Measurements on GeO2 (P42/mnm) find a volume of 9.20 Å³/atom (diffraction). PET-MAD-S 1.6 (machine-learned potential) gives β-quartz GeO2 a cell volume per atom of 16.4 Å^3/atom.
rev-vdW-DF2 gives Pb6SiC3 [R3m] a calculated density of 9.639 g/cm^3, an average nearest-neighbor distance ⟨d_NN⟩ of 2.351 angstrom, a length of lattice vector a of 3.435 angstrom, a c-axis lattice parameter of 66.13 angstrom and a first-shell ⟨d⟩ at the Pb site of 2.456 angstrom.